Computed values

revTPSS predicts that Co3S4 (Fd-3m) (remark: in its own antiferromagnetic order) has a net spin moment of 0.00 μ_B/atom.
r²SCAN+D3 predicts that pyrite-type NiS2 (Pa-3) (remark: in its own antiferromagnetic order) has a net spin moment of 0.00 μ_B/atom.
revTPSS gives HgCr2Se4 (Fd-3m) a net spin moment of 0.86 μ_B/atom. As measured, it has a saturation moment per atom of 0.806 μB (spinel).
vdW-DF-cx gives K3Mo10O30 (C2/m) a net spin moment of 0.00 μ_B/atom.
rev-vdW-DF2 gives CrS (C2/c) (remark: in its own antiferromagnetic order) a net spin moment of 0.00 μ_B/atom.
r²SCANh predicts that rutile NiF2 (P42/mnm) (remark: in its own antiferromagnetic order) has a net spin moment of 0.00 μ_B/atom.
HSEsol gives Ni3S2 (R32) a net spin moment of 0.00 μ_B/atom.
optB88-vdW predicts that kagome Fe3Sn2 (R-3m) has a net spin moment of 1.22 μ_B/atom. In the lab, Fe3Sn2 (R-3m) shows a net moment of 1.18 μB/atom (roughly, at 5 K).
revPBE gives rutile CrO2 (P4_2/mnm) a net spin moment of 0.67 μ_B/atom. As measured, CrO2 (P42/mnm) has a saturation moment per atom of 0.667 μB (0 K).
PBE0 predicts that BaMnF4 (Cmc21) (remark: in its own antiferromagnetic order) has a net spin moment of 0.00 μ_B/atom.
r2SCAN meta-GGA gives La4FeSb2S10 (Pbcm) (remark: in its own antiferromagnetic order) a net spin moment of 0.00 μ_B/atom.
HSE06+D3 predicts that scacchite (MnCl2) (R-3m) (remark: D3 may have made this false; in its own antiferromagnetic order) has a net spin moment of 0.00 μ_B/atom.
AM05 gives BaFeSi4O10 (P4/ncc) (remark: in its own antiferromagnetic order) a net spin moment of 0.00 μ_B/atom.
LAK predicts that K2EuSiSe5 (P2_1/c) has a net spin moment of 0.78 μ_B/atom.
DFT (PBE) predicts that Fe2B2O5 (P-1) (remark: in its own antiferromagnetic order) has a net spin moment of 0.00 μ_B/atom.
AM05 predicts that ZrIr (Pm-3m) has a net spin moment of 0.00 μ_B/atom.
rev-vdW-DF2 gives orthoferrite SmFeO3 (Pnma) (remark: in its own antiferromagnetic order; 4f moments left out) a net spin moment of 0.00 μ_B/atom. In the lab, it shows a saturation moment per atom of 0.0082 μB (orthoferrite, in a saturating field, weak ferromagnetic moment of canted antiferromagnet).
revTPSS predicts that TiFe (Pm-3m) has a net spin moment of 0.00 μ_B/atom.
LAK gives La4Cu6MnS10 (P-1) a net spin moment of 0.24 μ_B/atom.
PBE+D3 predicts that rock-salt GdN has a net spin moment of 3.50 μ_B/atom. Experiment gives it a saturation moment per atom of 3.3 μB (0 K).
rev-vdW-DF2 gives CdI2-type TiTe2 a net spin moment of 0.00 μ_B/atom.
r2SCAN meta-GGA gives C14 Laves phase NbFe2 a net spin moment of 1.48 μ_B/atom.
optB88-vdW gives WAl4 (Cm) a net spin moment of 0.00 μ_B/atom.
optB88-vdW predicts that rock-salt EuTe (Fm-3m) has a net spin moment of 3.50 μ_B/atom.